First-principles data

WC predicts that WTiO4 [#109] (+2.4% biaxial strain in the (001) plane, other dimensions held) (remark: doubtful: the average over energy may be far from the value at the Fermi level itself, and can even change the other way) has a N(E) within ~0.4 eV of EF of 0.529 states/eV per atom.

TM gives As2SSe2 [R-3m] (+2.4% uniaxial strain along [11-20], other dimensions held) an electron band mass of 0.15 m_e.

Experiment gives unstrained ZrO2 (P21/c) a band gap of 5.5 eV. GW (G0W0@r2SCAN) predicts that monoclinic ZrO2 [#14] (+3% shear strain between [010] and [100]) has a computed band gap Eg of 5.31 eV.

HSE06+D3(BJ) predicts that C16H11ClO [#1] (+0.5% biaxial strain in the (001) plane) has a computed minimum direct energy gap of 3.060 eV and a hole effective mass (harmonic mean over directions) of 2.662 m_e.

HISS predicts that LaNiO6Br [#149] (on the lattice of LaNiO6I) has a G_VRH of 54.59 GPa, an E_Hill of 140.3 GPa, a C11 of 205.6 GPa, a C12 of 82.98 GPa, a C13 of 59.09 GPa and a C33 of 172.8 GPa.

DFT-r2SCAN gives USbBi [#129] a N(E) within ~0.4 eV of EF of 1.001 states/eV per atom and a highest spin moment of any atom of 2.299 μB.

PBEsol+DMFT predicts that Ti2VMoTe8 [#25] has a max. long-lived d moment (PM state) of 0.652 μB, a max. instantaneous d moment of 2.004 μB and a quasiparticle mass enhancement factor m*/mb of 1.394.

optB88-vdW predicts that Hf5MoRu4 [#123] has a volume of 17.2 Å³ per atom.